Computed values

| compound | space group | system | measured | method | remark | result |
|---|---|---|---|---|---|---|
| B2 ScRh | - | - | formation enthalpy -189 kJ/mol | r²SCAN | - | formation energy -1.08 eV/atom |
| ordered ScMg0.75Zn0.25 | P4/mmm, No. 123 | - | - | r2SCAN, with independent particles | - | film's extinction coefficient k at 193 nm 2.40; film's refractive index n at 193 nm 0.82; thickness for an optical density of 3 at 193 nm 47 nm |
| ScTaB4 | Immm, No. 71 | - | - | r²SCAN | - | volume 9.4 Å³/atom |
| Mg2CoGa3 | Cmcm, No. 63 | - | - | r²SCAN | the magnetic order is undecided | net magnetic moment 0.00 μB/atom |
| In3SbSe6 | C2/m, No. 12 | (001)-oriented surface | - | r2SCAN+rVV10 | - | ionization energy 5.48 eV |
| SrRhP | P213, No. 198 | (210)-oriented surface | - | r²SCAN | - | surface energy 1.11 J/m2 |
| Sc4Ir2Pd | R-3m | - | - | r²SCAN | - | shear modulus 50 GPa; Young's modulus 133 GPa |
| Y4In3 | R-3, No. 148 | - | - | r²SCAN | - | shear modulus 28 GPa; Young's modulus 72 GPa |